pseudobrookite MgTi<sub>2</sub>O<sub>5</sub>, +1% biaxial strain parallel to (001) by PBE => average volume per atom 11.8 Å3/atom; vs experiment: unstrained MgTi2O5 (Cmcm): volume 11.37 Å³/atom (diffraction)
In<sub>2</sub>Ga<sub>3</sub>Sb<sub>5</sub> in No. 5 by PBE => G<sub>H</sub> 24.29 GPa, Hill-averaged Young's modulus 60.90 GPa, ν<sub>H</sub> 0.254, Vickers hardness H<sub>V</sub> from an empirical formula 3.668 GPa, aggregate compressional wave velocity V<sub>P</sub> 3.705 km s⁻¹, speed of sound (shear waves, polycrystal) 2.129 km s⁻¹
CoZnTe<sub>2</sub> in No. 115, +3% equibiaxial strain in (001), other strain components zero by BLYP => net spin moment 0.00 μB per atom
GaAlAsP in Pm, -3% uniaxial strain along [010] by HSE06@PBE => calculated smallest valence-to-conduction band gap at the same k-point 1.880 eV
InBAl2Sb4 in Pm by PET-OMat-S+D3(BJ) (machine-learned potential) => E<sub>form</sub> 0.16 eV per atom
BiSe<sub>3</sub> in No. 160 by PBEsol => volumetric mass density 7.515 g cm⁻³, average nearest-neighbor distance 2.911 angstrom, lattice parameter a 3.902 angstrom, lattice parameter c 22.41 angstrom, ⟨d<sub>NN</sub>⟩ (Se site, 6-fold coordination) 2.923 angstrom
alpha-Sn, +1% biaxial strain parallel to (001) by PBE+D3(BJ) => average volume per atom 36.2 Å3/atom; vs experiment: unstrained Sn (Fd-3m): volume 34.19 Å³/atom (diffraction)
Y<sub>2</sub>Hf<sub>2</sub>O<sub>7</sub> pyrochlore, uniaxial strain ∥ [110]: -0.5% by PET-OMat-S (machine-learned potential) => energy relative to the unstrained structure 0.251 meV/atom, tension-positive uniaxial stress -1.238 GPa
NaInCl<sub>4</sub> in No. 166, at 3 GPa by PBE+D3(BJ) => average volume per atom 22.3 Å3/atom
Ta4WTi2C7 in Cm by PET-OMAD-S (machine-learned potential) => E<sub>form</sub> -0.69 eV per atom
awaruite (Ni<sub>3</sub>Fe), -4.5% biaxial strain parallel to (001) by r²SCAN => total DOS at the Fermi energy 0.618 states/eV per atom, mean carrier speed at the Fermi energy 3.846 10⁵ m/s, spin polarisation in the vicinity of the Fermi level -57.93 %, maximum spin magnetic moment on a single atom 3.103 μ_B, energy relative to the unstrained structure 47.02 meV/atom, mean in-plane normal stress in the tension-positive convention -17.14 GPa; vs experiment: unstrained Ni3Fe (Cu3Au type, Pm-3m): ordered moment 2.97 μB (for Fe, ordered, neutron diffraction)
ZrSe<sub>2</sub> in No. 164 by MACE-MPA-0+D3(BJ) (machine-learned potential) => lowest optical phonon frequency at Γ (imaginary shown as negative) 132.0 cm⁻¹
Li<sub>2</sub>TaVO<sub>6</sub> in No. 83 by PET-OMat-S (machine-learned potential) => average volume per atom 10.8 Å3/atom
InAlP2 in P-4m2 by MACE-MPA-0 (machine-learned potential) => average volume per atom 23.5 Å3/atom
Fe<sub>8</sub>CuNi<sub>3</sub> in No. 164 by AM05 => DOS near E<sub>F</sub> (about ±0.4 eV) 1.124 states/eV per atom, spin polarisation in the vicinity of the Fermi level -31.43 %, maximum spin magnetic moment on a single atom 2.464 μ_B
VTiC2 in P4/mmm by r²SCAN => calculated band gap E<sub>g</sub> 0.00 eV
MnS in No. 166 by MS2 => average volume per atom 16.9 Å3/atom; vs experiment: MnS (F-43m): volume 21.95 Å³/atom (diffraction)
ZrSn<sub>3</sub>S<sub>8</sub> in No. 166 by PBEsol => hole effective mass (harmonic mean over directions) 0.959 m_e
LiSbS<sub>2</sub> in No. 166 by PBEsol => Debye temperature Θ<sub>D</sub> from the average sound velocity 332.9 K
GeSc4Te7 in P-3m1 by rev-vdW-DF2 => E<sub>form</sub> -1.01 eV per atom
TaWO<sub>4</sub> in No. 187, +0.75% biaxial strain parallel to (0001) by rVV10 (remark: doubtful) => energy relative to the unstrained structure 2.422 meV/atom
GaAlSb<sub>2</sub> in No. 8, uniaxial strain ∥ [010]: +3% by r²SCAN => energy relative to the unstrained structure 6.696 meV/atom, tension-positive uniaxial stress 2.431 GPa
hcp Ru, +2.25% biaxial strain parallel to (0001) by rev-vdW-DF2 (remark: without LO-TO splitting) => highest phonon wavenumber at q = 0 (without LO–TO splitting) 264 cm⁻¹
Sr2ScNbO6 in P4/mmm by PBE (remark: doubtful) => conduction-band effective mass 0.44 m_e